Calculated properties

## lead hafnium niobium oxide Pb2HfNbO6 [P4/mmm, No. 123]
PBEsol results
density of states within about 0.2 eV of the Fermi level: 0.369 states/eV per atom

## tin zinc telluride Sn4ZnTe5 [I4/mmm, No. 139]
BLYP results
density of states within about 0.2 eV of the Fermi level: 0.095 states/eV per atom

## calcium hafnium arsenide CaHfAs2 [R-3m, No. 166], +0.5% biaxial strain in the (0001) plane
rev-vdW-DF2 results
density of states within about 0.2 eV of the Fermi level: 0.139 states/eV per atom
energy relative to the unstrained cell: 0.503 meV/atom
mean in-plane stress, positive in tension: 0.693 GPa

## Nb3MoN4 [Pmm2]
optB88-vdW results
density of states within about 0.2 eV of the Fermi level: 0.273 states/eV per atom

## matlockite-type NdOCl, +1.5% uniaxial strain along [100]
PBEsol results
density of states within about 0.2 eV of the Fermi level: 1.915 states/eV per atom
spin polarisation near the Fermi level: 100 %
largest spin moment on one atom: 2.858 μB
energy relative to the unstrained cell: 1.374 meV/atom
uniaxial stress, positive in tension: 1.733 GPa

## Ni
LDA (VWN) results
density of states within about 0.2 eV of the Fermi level: 1.690 states/eV per atom
mean Fermi velocity: 2.810 10⁵ m/s
spin polarisation near the Fermi level: -78.96 %
largest spin moment on one atom: 0.628 μB
experiment: ordered moment = 0.6 μB (for Ni, reduced to saturation at 0 K)

## Co3Ag [Pmmm], +3% biaxial strain in the (001) plane, other dimensions held
PBEsol results
density of states within about 0.2 eV of the Fermi level: 1.133 states/eV per atom
mean Fermi velocity: 2.726 10⁵ m/s
spin polarisation near the Fermi level: -72.24 %
largest spin moment on one atom: 1.737 μB
mean in-plane stress, positive in tension: 11.07 GPa

## intermetallic NiFe [P-6m2, No. 187], -2.4% uniaxial strain along [1-100], other dimensions held
PBE results
density of states within about 0.2 eV of the Fermi level: 0.894 states/eV per atom
mean Fermi velocity: 3.281 10⁵ m/s
spin polarisation near the Fermi level: -51.28 %
largest spin moment on one atom: 2.445 μB
energy relative to the unstrained cell: 6.207 meV/atom
uniaxial stress, positive in tension: -6.821 GPa
experiment: unstrained Fe0.5Ni0.5 (alloy, Fm-3m): ordered moment = 2.6 μB (for Fe, neutron diffraction and magnetometry)

## nickel indium arsenide Ni6InAs [P4/mmm, No. 123], -1.2% biaxial strain in the (100) plane
WC results
remark: doubtful
density of states within about 0.2 eV of the Fermi level: 0.579 states/eV per atom

## intermetallic WMoIrPt [Pmm2, No. 25]
LAK results
density of states within about 0.2 eV of the Fermi level: 0.458 states/eV per atom
mean Fermi velocity: 5.889 10⁵ m/s

## Nb2CS MAX phase
rSCAN results
density of states within about 0.2 eV of the Fermi level: 0.390 states/eV per atom

## titanium molybdenum nitride TiMo3N4 [P2/m, No. 10]
PBEsol results
density of states within about 0.2 eV of the Fermi level: 0.408 states/eV per atom

## PbHgSTe [P3m1, No. 156], on the lattice of CdHgSTe
optB88-vdW results
density of states within about 0.2 eV of the Fermi level: 0.194 states/eV per atom
mean Fermi velocity: 2.802 10⁵ m/s

## MoSn2Se6 [R-3], on the lattice of MoSn2S6
LDA results
density of states within about 0.2 eV of the Fermi level: 0.406 states/eV per atom

## yttrium cobalt boride YCo3B2 [P6/mmm, No. 191]
revPBE results
density of states within about 0.2 eV of the Fermi level: 0.558 states/eV per atom

## palladium nickel silicide PdNiSi4 [R-3m, No. 166]
PBE results
density of states within about 0.2 eV of the Fermi level: 0.342 states/eV per atom

## Sn2ZnS2Se [Imm2, No. 44]
vdW-DF-cx results
density of states within about 0.2 eV of the Fermi level: 0.145 states/eV per atom

## intermetallic Li2AgSn [F-43m, No. 216]
PW91 results
density of states within about 0.2 eV of the Fermi level: 0.274 states/eV per atom
mean Fermi velocity: 9.853 10⁵ m/s

## MoZrS4 [Cmmm]
PBEsol results
density of states within about 0.2 eV of the Fermi level: 0.730 states/eV per atom

## hexagonal HfB2
PBE results
density of states within about 0.2 eV of the Fermi level: 0.094 states/eV per atom

## WAsBr, freestanding sheet
PW91 results
remark: doubtful
density of states within about 0.2 eV of the Fermi level: 0.218 states/eV per atom

## intermetallic Au2CuSn [Pmm2, No. 25]
PBEsol results
density of states within about 0.2 eV of the Fermi level: 0.289 states/eV per atom

## chromium niobium sulfide CrNbS4, freestanding sheet
LDA results
density of states within about 0.2 eV of the Fermi level: 0.669 states/eV per atom
spin polarisation near the Fermi level: -14.19 %
largest spin moment on one atom: 0.285 μB

## rutile NbO2
PBE results
density of states within about 0.2 eV of the Fermi level: 0.496 states/eV per atom